tetragonal Ge3 Ta1 Ti4 (I4/mcm, No. 140) by BEEF-vdW → density of states within about 0.4 eV of the Fermi level 0.858 states/eV per atom
MgLaPd2Zn (I-4m2), neutral Zn-on-Pd antisite, 25-atom cell by hybrid DFT (HSE06) → density of states within about 0.4 eV of the Fermi level 0.438 states/eV per atom
RhPt2B (Pmmn), neutral Pt vacancy, 32-atom cell, from the pure elements by rev-vdW-DF2 (remark: doubtful: it includes the strain energy of another functional's geometry) → formation energy 1.36 eV
tetragonal In1 Mg2 Na1 Se4 (I4̄2m, No. 121), (100) slab, t_film = 15.6 Å by DFT-PBEsol → surface energy 0.59 J/m2
tetragonal Al5 Ga1 P6 (P4̄m2, No. 115), neutral Ga_Al (site 3 of 3), supercell size: 48 atoms, reference: pure elements by DFT-PBEsol → formation energy 0.35 eV
tetragonal ordered MgHf₀.₅Zr₀.₅Rh₂ (P4/mmm, No. 123) by r2SCAN+rVV10 → density of states within about 0.4 eV of the Fermi level 0.274 states/eV per atom
NiAs-type MgSe (P6₃/mmc, No. 194) by DFT (r2SCAN) → lattice constant a 3.846 Å, lattice constant c 6.416 Å
monoclinic N3 Y2 Zr2 (C2/m, No. 12), (001) slab, t_film = 16.6 Å by DFT (LDA) → density of states within about 0.2 eV of the Fermi level 0.568 states/eV per atom
trigonal In2 Pd4 Ti3 (P3̄m1, No. 164), (101̄0) slab, t_film = 7.7 Å by DFT-PBEsol → work function 4.25 eV
RuS (P4/nmm) by r2SCAN+rVV10+SOC → volume 17.9 Å³/atom
monoclinic Fe4 Ni1 Pd2 Pt2 (C2/m, No. 12), (100) slab, t_film = 16.1 Å by EAM (force field) → surface energy 2.17 J/m2
Sc2O2ClBr (Pmm2) by rVV10 → formation energy -3.10 eV/atom
monoclinic Pb3 S2 Te3 Zn2 (Cm, No. 8), (010) slab, t_film = 6.1 Å by DFT-PBEsol → electron affinity 4.59 eV
orthorhombic Ba1 Br1 H1 O1 (Pnma, No. 62) by DFT (r2SCAN) → lattice constant a 7.606 Å, lattice constant b 4.392 Å, lattice constant c 10.51 Å, density 4.433 g/cm³, mean distance to the nearest neighbour 1.867 Å, shortest distance between two atoms 0.963 Å [measured: a = 7.596, b = 4.388, c = 10.302 Å (295 K, neutron powder diffraction, on the paper's own axes)]
monoclinic P1 W3 (C2, No. 5), Te_P, substitution level 1/8 by vdW-DF-C09 (remark: doubtful: it includes the strain energy of another functional's geometry) → substitution energy 5.02 eV
tetragonal Ag4 Sc1 Y1 (P4/mmm, No. 123), (101) slab, t_film = 10.0 Å by DFT (r2SCAN) → surface energy 1.45 J/m2
rhombohedral Co6 V7 (R3̄m, No. 166) by DFT (LDA) (remark: doubtful: it includes the strain energy of another functional's geometry) → formation energy -0.19 eV/atom
wolframite InTaO4 (P2/c), Lu substituting for Ta, 1 in 4 by DFT-PBEsol → net spin moment of the cell 2 μB, largest spin moment on one atom 0.327 μB
tetragonal Fe1 Ga3 (P4₂/mnm, No. 136), Mn_Ga (3-fold site), substitution level 1/24 by DFT-PBEsol (remark: doubtful) → substitution energy 1.66 eV
rhombohedral Li1 Se2 V1 (R3m, No. 160), Sn_V, substitution level 1/7 by hybrid DFT (HSE06) → calculated widest gap near the Fermi level 0.422 eV, calculated gap between filled and empty levels 0.422 eV, net spin moment of the cell 11 μB, largest spin moment on one atom 2.034 μB
InWO4F (C2/m), S substituting for O (site 1 of 3), 1 in 16 by N12-SX → calculated widest gap near the Fermi level 4.469 eV, calculated gap between filled and empty levels 4.469 eV
monoclinic Al2 S2 Se1 (C2/m, No. 12) by r2SCAN+D4 → hole mass (harmonic mean over directions) 0.653 m_e
orthorhombic Mg1 O3 V1 (Cmcm, No. 63), Al_Mg, substitution level 1/6 by hybrid DFT (HSE06) (remark: doubtful: it includes the strain energy of another functional's geometry) → substitution energy 0.39 eV
monoclinic Br1 H1 K2 S1 (P2₁/m, No. 11), (010) slab, t_film = 7.2 Å by DFT-PBEsol → surface energy 0.23 J/m2